Q: What does r2SCAN+rVV10 give for Ga6 Ge1 Te10 (space group C2)?
A: The nearest-neighbour bond length d(Ga–Te) is 2.57 angstrom and the nearest-neighbour bond length d(Ge–Te) is 2.94 angstrom.

Q: What does r2SCAN+rVV10 give for UO2(OH)2 (uranyl hydroxide) (space group Cmce)?
A: The U 6d electron count per atom (filled states) is 1.7, the centre of gravity of the occupied U 6d states with respect to the top of the valence band is -3.38 eV, the U 5f electron count per atom (filled states) is 2.6, the centre of gravity of the occupied U 5f states with respect to the top of the valence band is -1.87 eV, the O 2p electron count per atom (filled states) is 4.6 and the centre of gravity of the occupied O 2p states with respect to the top of the valence band is -2.73 eV.

Task: estimate the r²SCAN result for Ag2 Au9 Ga4 (space group P-3m1).
Answer: interband contribution to ε2 at 0.5 eV 117, interband contribution to ε2 at 0.75 eV 49, interband contribution to ε2 at 1 eV 29, interband contribution to ε2 at 1.25 eV 18, interband contribution to ε2 at 1.5 eV 13 and interband contribution to ε2 at 2 eV 8.9

Task: estimate the r²SCAN result for Au2 Ni1 (space group I4/mmm).
Answer: DOS(EF) 0.51 per eV per atom

Task: estimate the r²SCAN result for Ho1 O9 P3 (space group Cc) (remark: 4f levels left out).
Answer: convex hull distance ΔE_hull 0.0 meV/atom and theoretical density 3.52 g/cc

Q: What does r2SCAN+rVV10 shifted to the HSE06 gap give for RbKNaBr3 (space group P21/m)?
A: The static refractive index n(0) is 1.62, the optical dielectric constant is 2.64, the optical constant n at 589 nm is 1.65, the optical anisotropy Δn in the long-wavelength limit is 0.006, the Δn(589 nm) is 0.006 and the Abbe value is 37.

Q: What does HSE give for Sb4O5Cl2 (space group P21/c)?
A: The calculated smallest direct band-gap energy Eg,dir is 3.95 eV, the calculated band-gap energy (incl. SOC) is 3.41 eV and the calculated min. direct gap (incl. SOC) is 3.88 eV.
In the lab, Sb4O5Cl2 (P21/c) shows a band gap of 3.36 eV (monoclinic, powder, UV-vis diffuse reflectance).

Q: What does r2SCAN+rVV10 shifted to the HSE06 gap give for C7H6AuCl3N2 (space group Cc)?
A: The principal refractive index at 589 nm (axis inclined 51° to c) is 1.89, the principal refractive index at 589 nm (26° from a) is 2.16 and the refractive index along the b axis at 589 nm is 2.26.

Q: What does r2SCAN+rVV10 give for BiRhS2 (space group P3m1)?
A: The spectral extent of optical hyperbolicity is 0.48 eV and the mean interband ε″ (800–2500 nm) is 17.

Task: estimate the r²SCAN result for Nb2Te4O13 (space group P-1).
Answer: effective mass of electrons at an angle of 18° to the crystallographic a axis 1.5 m₀ and me* at 11° from [111] 3.0 m₀

Q: What does r²SCAN give for RhZnIn2 (space group P63/mmc)?
A: The Rh 4d electron count per atom (filled states) is 8.6, the band center ε_4d − EF of occupied Rh states is -2.56 eV, the Zn 3d electron count per atom (filled states) is 10, the band center ε_3d − EF of occupied Zn states is -7.57 eV, the In 5s electron count per atom (filled states) is 1.0 and the band center ε_5s − EF of occupied In states is -6.75 eV.

Q: What does r²SCAN give for Ag3 Cu1 O2 (space group R-3m)?
A: The convex hull distance ΔE_hull is 84 meV/atom, the E_coh is 3.29 eV/atom and the theoretical density is 7.00 g/cc.

Q: What does r²SCAN give for Al1 Pd4 V1 (space group P4/mmm)?
A: The EFG Vzz (V) is 2.94 ×10²¹ V/m², the ηQ(V) is 0.74, the absolute value of eQV_zz/h at the vanadium nucleus is 3.70 MHz, the highest-frequency V NQR line is 0.747 MHz, the EFG Vzz (Al) is -1.18 ×10²¹ V/m² and the ηQ(Al) is 0.03.

Task: estimate the r²SCAN result for As1 Np1 Se1 (space group P21/m).
Answer: elastic modulus c44 42.1 GPa, elastic modulus c55 44.5 GPa, elastic modulus c66 78.3 GPa, elastic modulus c15 0.5 GPa, elastic modulus c25 -2.3 GPa and elastic modulus c35 -2.1 GPa

Task: estimate the r2SCAN+rVV10 result for Mg1 Sb4 Se7 (space group P-3m1).
Answer: effective mass of electrons 0.23 m₀

Task: estimate the r2SCAN+U result for Ir1 Ni1 O4 (space group Cmmm).
Answer: largest spin magnetic moment in an atom-centered sphere 1.60 μ_B